DFT results

TiVS₂Se₂ (P-3m1) by rVV10 -> formation energy -1.04 eV per atom
ZnGeO₃ ilmenite by HSE06+BSE -> refractive index at 589 nm with excitons 2.009
KLaBaF₆ (P3) by GGA-PBEsol -> theoretical band gap 6.58 eV
Rh₈CuAu (P4/m) by HSE06 -> volume 13.7 Å³ per atom
B2AsN (P-4m2) by GGA-PBEsol -> lowest optical phonon at the zone centre (negative if imaginary) 308.3 cm⁻¹
InGaBAs₃ (Cm) by r2SCAN+rVV10 -> theoretical smallest direct gap 0.561 eV
Sc₃InO (Pm-3m) by GGA-PBEsol -> bulk modulus 108 GPa
Zr₃TiZn₂N₂ (Pm) by AM05 (remark: doubtful: it includes the strain energy of another functional's geometry) -> energy of mixing from Ti2ZnN and Zr2ZnN in the R-3m structure 4.777 meV/atom
Mg₃Y₃PtSi₂ (P-62m) by optB86b-vdW -> formation energy -0.80 eV per atom
LiAu2ZnAl (P3m1), on the lattice of MgAu2ZnAl by GGA-PBEsol -> phonon-limited resistivity at 300 K 12.6 μΩ cm
delafossite AgAlO₂ (R-3m), +1.6% biaxial strain in the (10-10) plane by GGA-PBEsol -> volume 11.2 Å³ per atom; vs lab value: unstrained AgAlO2 (P63/mmc): volume 11.09 Å³/atom (diffraction)
RbCsZn₂As₂ (P-3m1) by HSE06 -> volume 30.1 Å³ per atom